With HSE06@PBE, we obtain for KLiH2O2 in Pm (-3% biaxial strain in the (100) plane, other dimensions held) a calculated band gap of 4.85 eV.
Calculations on orthorhombic strontium tantalum niobium oxide (SrTaNb2O6) in Amm2 with BLYP yield a calculated band gap of 0.00 eV.
With GGA-PBEsol, we obtain for B2AsSb in R3m (-2% uniaxial strain along [0001]) a calculated band gap of 0.66 eV.
With HSE, we obtain for marcasite FeS2 (+2% equibiaxial strain in (001), other strain components zero) a calculated band gap of 1.99 eV.
With TPSS, we obtain for WMoS4 in P-6m2 a calculated band gap of 0.81 eV. In the lab, WMoS4 (alloy, P63/mmc) shows a band gap of 1.4 eV (photoluminescence at ambient conditions).
With DFT-LDA, we obtain for monoclinic zirconium chloride (ZrCl4) in P2/c (biaxially strained by +1.5% in the (010) plane) a calculated band gap of 3.44 eV.
Calculations on WNb2C3 in P-3m1 (+2% biaxial strain in the (0001) plane) with GGA-PBEsol yield a calculated band gap of 0.00 eV.
With HSE06@PBE, we obtain for monoclinic AlGaHfMoO8 in Cm (biaxially strained by -2.4% in the (010) plane) a calculated band gap of 3.56 eV.